Q: What does r2SCAN50 give for hexagonal Na3Ca3AlAs4 [P63mc, No. 186]?
A: The calculated maximum bandgap in the neighbourhood of the Fermi energy is 3.603 eV and the calculated occupied-unoccupied gap is 3.603 eV.

Q: What does DFT (r2SCAN) give for the (0001) surface plane of rhombohedral IrPd3As8 [R-3, No. 148] (3.5 Å thick layer)?
A: The density of electronic states g(E) within roughly 0.2 eV on either side of the Fermi level is 0.411 states/eV per atom.

Q: What does DFT (r2SCAN) give for Co substituting for Ni in BaVNiAs2 [I-4m2] (1 in 5)?
A: The density of electronic states g(E) within roughly 0.4 eV on either side of the Fermi level is 0.455 states/eV per atom, the spin polarization around the Fermi energy is 25.65 %, the total spin moment per cell is 7.797 μ_B and the highest spin moment of any atom is 1.644 μ_B.

Q: What does DFT-PBEsol give for trigonal PbRuTeO6 [P312, No. 149]?
A: The calculated occupied-unoccupied gap is 0.000 eV.

Q: What does DFT-PBEsol give for the (11-20) surface plane of hexagonal RbLuO2 [P63/mmc, No. 194] (6.8 Å thick layer)?
A: The CBM depth below vacuum is 1.11 eV.

Q: What does DFT (r2SCAN) give for the (11-20) surface of HfZr2N [R-3m] (8.0 Å film)?
A: The density of electronic states g(E) within roughly 0.2 eV on either side of the Fermi level is 0.985 states/eV per atom.

Q: What does DFT-PBEsol give for a neutral Rb monovacancy (V_Rb) (9-fold site) in hexagonal Cs4Rb2SbBi [P-6m2, No. 187] (simulation box of 32 atoms)?
A: The density of electronic states g(E) within roughly 0.4 eV on either side of the Fermi level is 1.067 states/eV per atom.

Task: estimate the DFT-PBEsol result for the (101) surface plane of tetragonal Fe4Rh5Cu [P4/mmm, No. 123] (5.8 Å thick layer).
Answer: workfunction 4.36 eV

Q: What does DFT-PBEsol give for α-quartz GeO2 [P3221, No. 154]?
A: The incompressibility is 38 GPa.
In experiments on GeO2 (P3221), the bulk modulus is 39.2 GPa (single crystal, high-pressure single-crystal X-ray diffraction).

Task: estimate the DFT (r2SCAN) result for tetragonal GeC [P42/mnm, No. 136].
Answer: direction-averaged hole mass mh (harmonic mean) 0.558 m₀, polycrystalline shear modulus in the Voigt-Reuss-Hill approximation 129.6 GPa, modulus of elasticity (Hill average) 311.3 GPa, C12 101.3 GPa, C13 72.52 GPa and C33 437.1 GPa

Task: estimate the DFT (r2SCAN) result for tetragonal FeCo4Ga5 [P4/mmm, No. 123].
Answer: density of electronic states g(E) within roughly 0.2 eV on either side of the Fermi level 0.513 states/eV per atom, spin polarization around the Fermi energy 28.01 % and highest spin moment of any atom 1.757 μ_B

Task: estimate the TM result for the (11-20) surface plane of trigonal AgAuPdSn [P3m1, No. 156] (9.2 Å thick layer).
Answer: density of electronic states g(E) within roughly 0.2 eV on either side of the Fermi level 0.373 states/eV per atom

Q: What does PET-MAD-S 1.6 (machine-learned potential) give for rhombohedral SrMgSe2 [R-3m, No. 166]?
A: The mean atomic volume is 25.3 Å^3/atom.

Task: estimate the r2SCAN+rVV10 result for a sheet of rhombohedral GeSe [R-3m, No. 166] (2L).
Answer: calculated smallest direct gap 1.119 eV
When GeSe (Pnma) is measured, the smallest direct gap is 1.52 eV (nanostructure, 4 layers, diffuse reflectance).

Task: estimate the r2SCAN+SOC result for the (100) surface of LaZr2Ir2 [I4/mmm] (6.8 Å film) (remark: doubtful: it includes the strain energy of another functional's geometry).
Answer: surface energy σ 1.71 J/m²

Q: What does DFT (r2SCAN) give for a Mg substitutional on Nb (Mg_Nb) (4-fold site) in gamma-Nb4N3 [I4/mmm, No. 139] (sublattice concentration 1/20)?
A: The unit-cell parameter a is 4.386 Å, the length of lattice vector c is 8.655 Å, the mean dopant-site bond length (CN = 4) is 2.134 Å and the ΔV_atom/V_atom is 0.019 %.

Q: What does PBEsol+D3(BJ) give for trigonal CdZn2STe2 [P3m1, No. 156]?
A: The direction-averaged hole mass mh (harmonic mean) is 0.200 m₀.

Q: What does DFT (r2SCAN) give for a neutral Nb-on-Ga antisite (Nb_Ga) in tetragonal Nb2Co2GaBi [I-42d, No. 122] (simulation box of 24 atoms)?
A: The average outward breathing displacement of the defect's nearest neighbours is 0.033 Å and the maximum atomic displacement in the host lattice is 0.070 Å.

Q: What does hybrid DFT (HSE06) give for monoclinic La6GeTe3S2 [C2/m, No. 12]?
A: The density of electronic states g(E) within roughly 0.4 eV on either side of the Fermi level is 0.364 states/eV per atom.

Task: estimate the HSE12s result for the (100) surface of Co2NiCu [I-4m2] (5.3 Å film).
Answer: net magnetization 1.23 μB per atom

Q: What does DFT-PBEsol give for trigonal Au2AgInSb [P3m1, No. 156]?
A: The density of electronic states g(E) within roughly 0.4 eV on either side of the Fermi level is 0.379 states/eV per atom.

Q: What does HSE06+D3 give for BiSe2 [C2/m]?
A: The mean atomic volume is 27.9 Å^3/atom.

Task: estimate the r2SCAN+D3(BJ)-ATM result for a neutral N monovacancy (V_N) in hexagonal Ca3N [P63/mcm, No. 193] (simulation box of 24 atoms).
Answer: density of electronic states g(E) within roughly 0.4 eV on either side of the Fermi level 0.598 states/eV per atom

Q: What does DFT (r2SCAN) give for Sr3SeS2 [P-3m1]?
A: The mean atomic volume is 28.6 Å^3/atom.